DFT results

| compound | symmetry | system | lab value | functional | remark | result |
|---|---|---|---|---|---|---|
| NbGeO4 | I-4m2 | - | - | DFT (PBE) | - | near-Fermi-level density of states (DOS, window half-width ≈ 0.2 eV) 0.388 states/eV per atom |
| SmTe (samarium(II) telluride) | No. 194 | wurtzite input cell | - | DFT (PBE) | - | total magnetic moment per atom 3.0 μB/atom |
| beta-lithium aluminide | No. 227 | +3% strain along [001], no Poisson relaxation | - | WC | - | near-Fermi-level density of states (DOS, window half-width ≈ 0.2 eV) 0.175 states/eV per atom; average Fermi velocity 5.843 10⁵ m/s |
| In3Ga2AlSb6 | No. 156 | - | - | TPSS | doubtful: it includes the strain energy of another functional's geometry | E_form -0.1 eV/atom |
| Heusler LiIrGa2 | - | - | - | DFT (PBEsol) | - | bulk elastic modulus 142 GPa |
| TiMoSi2 | No. 25 | - | - | SCAN | - | near-Fermi-level density of states (DOS, window half-width ≈ 0.2 eV) 0.418 states/eV per atom; average Fermi velocity 5.721 10⁵ m/s |
| double perovskite LiLa2TaO6 | - | - | - | DFT (PBEsol) | - | calculated band gap 3.9 eV |
| SrPbRu2O6 | No. 51 | Pmma atomic arrangement with 67% mixed pairs | - | DFT-LDA | - | near-Fermi-level density of states (DOS, window half-width ≈ 0.4 eV) 0.727 states/eV per atom; spin polarization near the Fermi level -10.83 %; highest spin magnetic moment among all atomic sites 0.925 μB |
| Mn3Fe3Ni4 | No. 123 | - | - | DFT (PBEsol) | doubtful | a 2.439 angstrom; cell parameter along the c axis 17.71 angstrom; ρ_calc 8.939 g/cm^3; mean nearest-neighbour distance 2.437 angstrom; shortest center-to-vertex distance in the Fe coordination polyhedron 2.431 angstrom; longest Fe bond length in the first coordination shell 2.493 angstrom |
| ZrNb2N3 | No. 71 | - | - | BLYP | - | atomic volume 12 Å3/atom |
| tetragonal TiRh | - | (110) biaxial strain, ε = -2% | unstrained TiRh (P4/mmm): volume = 14.95 Å³/atom (diffraction) | PET-OMAD-S (machine-learned potential) | - | atomic volume 14 Å3/atom |
| SnSi5C6 | No. 5 | (100) biaxial strain, ε = +2.4% | - | HSE06@PBE | - | calculated band gap 2.3 eV |
| SnSi5 | No. 156 | - | - | MACE-MPA-0 (machine-learned potential) | - | C44 30.84 GPa |
| CdZnO2 | P3m1 | +1.2% biaxial strain in the (0001) plane | - | DFT (PBE) | - | minimum optical phonon frequency ω_min at the Γ point (imaginary modes negative) 68.79 1/cm |
| HfSn3O8 | C222 | - | - | r2SCAN meta-GGA | - | atomic volume 14 Å3/atom |
| MgPbS2 | No. 160 | - | - | r2SCAN+rVV10 | - | harmonic average of the effective mass of holes over crystal directions 0.734 m0 |
| simple cubic germanium | - | - | Ge (diamond, Fd-3m): bulk modulus = 75 GPa (300 K) | r2SCAN meta-GGA | - | bulk elastic modulus 80 GPa |
| Ag2BiS3 | No. 14 | - | - | PET-OMat-S (machine-learned potential) | - | minimum optical phonon frequency ω_min at the Γ point (imaginary modes negative) 16.69 1/cm |
| Nb3CrN4 | No. 12 | - | - | DFT (PBEsol) | not the ground state | avg. NN distance at the Nb site (6 neighbors) 2.190 angstrom |
| CuGaW2O8 | No. 3 | uniaxial [001] strain of -3.6% | - | r2SCAN+D3(BJ) | - | energy relative to the unstrained structure 10.31 meV atom⁻¹; σ_uniaxial (tensile > 0) -8.520 GPa |
| InP (indium monophosphide) | - | - | bulk modulus = 71.1 GPa (zincblende, ultrasonic) | DFT (PBE) | - | bulk elastic modulus 59 GPa |
| cubic BaNbO3 | - | uniaxial [110] strain of +0.75% | - | DFT (PBE) | - | calculated band gap 0.0 eV |
| BaNbPO2 | P4/mmm | - | - | r2SCAN meta-GGA | - | bulk elastic modulus 133 GPa |
| C2Si | No. 44 | - | - | DFT (PBEsol) | - | atomic volume 9 Å3/atom |